DFT results

## rock-salt YN (space group Fm-3m)
revPBE results
calculated direct band gap: 0.560 eV
measured: smallest direct gap = 1.45 eV (powder, optical absorption edge)

## TiAl2BaO6 (space group #155)
LDA results
atomic volume: 10.3 Å3/atom

## Sc2CdS4 (space group #82)
LDA results
conduction-band effective mass: 1.20 m_e

## Zn7HgSeTe7 (space group #6), -1% uniaxial strain along [001]
r2SCAN results
lattice constant a: 7.494 angstrom
lattice constant b: 4.325 angstrom
unit-cell edge length c: 14.06 angstrom
volumetric mass density: 5.941 g/cm^3
average distance from each atom to its closest neighbor: 2.614 angstrom
shortest Te–X distance (X in the first shell): 2.618 angstrom

## MnPtMgO4 (space group #74), no spin
PBEsol results
lattice constant a: 5.347 angstrom
lattice constant b: 5.806 angstrom
unit-cell edge length c: 10.06 angstrom
volumetric mass density: 7.199 g/cm^3
average distance from each atom to its closest neighbor: 1.945 angstrom

## strontium disulfide (SrS2) (space group #139)
PET-MAD-S 1.6 (machine-learned potential) results
atomic volume: 26.0 Å3/atom

## Fe3Zr2Ge (space group #194), +3% uniaxial strain along [0001], other dimensions held
PBE results
net magnetic moment μ: 0.70 μB/atom

## Ni2PtCo2 (space group #166), +0.8% biaxial strain in the (0001) plane
PBE results
net magnetic moment μ: 1.03 μB/atom